DFT results

* CoSn₂ (cobalt distannide) in #140, +3% [110] uniaxial strain: SG4 atomic volume 18 Å³ per atom; vs experiment: unstrained CoSn2 (I4/mcm): volume 18.42 Å³/atom (diffraction)
* BaCO₃ (barium carbonate) in #160: HSE06 atomic volume 15 Å³ per atom; vs experiment: BaCO3 (Pnma): volume 15.19 Å³/atom (diffraction)
* Cs₃As (caesium arsenide) in #225: PBEsol0 atomic volume 41 Å³ per atom; vs experiment: Cs3As (P63cm): volume 46.77 Å³/atom (293 K, diffraction)
* δ-chromium metal: r2SCAN atomic volume 11 Å³ per atom; vs experiment: Cr (Im-3m): volume 11.99 Å³/atom (diffraction)
* CdSrMgMoO₆ in #216: r²SCANh atomic volume 12 Å³ per atom
* KNa₂POS₃ in #8, under 0.5 GPa pressure: r2SCAN atomic volume 22 Å³ per atom
* RhCuAl in #164: r2SCAN atomic volume 13 Å³ per atom
* ordered Ga₀.₂₅Sc₀.₂₅In₀.₅N in #139, under 8 GPa pressure: PET-OMAD-S (machine-learned potential) atomic volume 11 Å³ per atom
* ordered In₀.₇₅Al₀.₂₅P in #121: PBEsol atomic volume 24 Å³ per atom
* W₂NbSb in #131: PET-MAD-S 1.6 (machine-learned potential) atomic volume 17 Å³ per atom
* K₂MgGeSe₄ in #121, under biaxial strain of +1.2% in the (110) plane: LDA atomic volume 25 Å³ per atom
* Fr₂MoCuI₆ in #225, under 0.5 GPa pressure: PBE0 (remark: not the ground state) atomic volume 38 Å³ per atom